Calculated properties

[DFT-PBE] U₃Si (space group Cmcm): volume = 19.6 Å³/atom [measured: U3Si (Pm-3m): volume 20.52 Å³/atom (diffraction)]
[DFT (r2SCAN)] Y2MgGeO6 (space group P21/c): volume = 10.9 Å³/atom
[r2SCAN+rVV10] Hg₃In₂Te₄ (space group C2/c): volume = 32.0 Å³/atom
[DFT (r2SCAN)] Ni₂TeI (space group P4mm): volume = 23.8 Å³/atom
[DFT (r2SCAN)] Hf2Ta6N7 (space group Fm-3m): volume = 11.5 Å³/atom
[PBE+U] Mn₃O₅ (space group P-1): volume = 11.3 Å³/atom
[DFT-PBE] SrFe2Si2 (space group I4/mmm): volume = 17.2 Å³/atom
[DFT-PBE] CePtSi₂ (space group Cmcm): volume = 18.9 Å³/atom [measured: volume 18.99 Å³/atom (diffraction)]
[DFT (r2SCAN)] Cs₂RbAg₃Sb₂ (space group R-3m): volume = 37.0 Å³/atom
[DFT (r2SCAN)] Bi4MnS7 (space group C2/m): volume = 24.8 Å³/atom [measured: volume 24.44 Å³/atom (293 K, diffraction)]
[DFT (r2SCAN)] CaSi₆ (space group Cmcm): volume = 18.6 Å³/atom
[r2SCAN+U] Li₂Co₂VO₄(AsO₄) (space group Amm2): volume = 10.7 Å³/atom
[r2SCAN+U] CoNbF₆ (space group P-1): volume = 13.8 Å³/atom
[DFT (r2SCAN)] FeSi (space group Pnma): volume = 12.0 Å³/atom
[r2SCAN+rVV10] InAlS₂ (space group I4/mcm): volume = 22.3 Å³/atom
[hybrid DFT (HSE06)] Cs₂MgHgF₆ (space group Fm-3m): volume = 16.9 Å³/atom